Computed values

Calculations on thiourea (CH4N2S) phase VI (at a pressure of 6 GPa) with PET-OMat-S+D3(BJ) (machine-learned potential) yield a V/N of 8 Å³ per atom.
Calculations on monoclinic TaSn2VTe7Se (Pm) with r²SCAN+D3(BJ) yield a V/N of 29 Å³ per atom.
Calculations on cubic La3Cu3Sb4 (lanthanum copper antimonide) (I-43d) with PET-OMAD-S (machine-learned potential) yield a V/N of 23 Å³ per atom.
Calculations on tetragonal intermetallic BaAgIn6 (P4/mmm) with DFT-r2SCAN yield a V/N of 28 Å³ per atom.
With r²SCAN+D3(BJ), we obtain for rhombohedral SbN9 (R-3) (at a pressure of 1 GPa) a V/N of 13 Å³ per atom.
Calculations on cubic boron nitride (F-43m) (biaxially strained by -2% in the (111) plane) with DFT (LDA) yield a V/N of 6 Å³ per atom. When unstrained BN (F-43m) is measured, the volume is 5.91 Å³/atom (diffraction).
Calculations on tetragonal intermetallic TiFe2Zn (P4/mmm) with DFT-PBEsol (remark: doubtful) yield a V/N of 12 Å³ per atom.
Calculations on tetragonal Ba2CuF6 (barium copper fluoride) (I4/mmm) with DFT (LDA) (remark: doubtful) yield a V/N of 14 Å³ per atom. Measurements on Ba2CuF6 (Cmce) find a volume of 15.09 Å³/atom (diffraction).
Calculations on 3R-copper aluminum oxide (uniaxial [0001] strain of -2%) with DFT-HSE06 yield a V/N of 10 Å³ per atom. Experiment gives unstrained CuAlO2 (R-3m) a volume of 10.04 Å³/atom (diffraction).
Calculations on orthorhombic CoScSiC (Pmc21) with DFT-HSE06 yield a V/N of 13 Å³ per atom.
With DFT-r2SCAN, we obtain for monoclinic ZrSnPt2S8 (zirconium tin platinum sulfide) (C2/m) a V/N of 22 Å³ per atom.
With DFT-PBEsol, we obtain for tetragonal intermetallic Ti6ZnSn (P4/mmm) (biaxially strained by +0.75% in the (001) plane) a V/N of 16 Å³ per atom.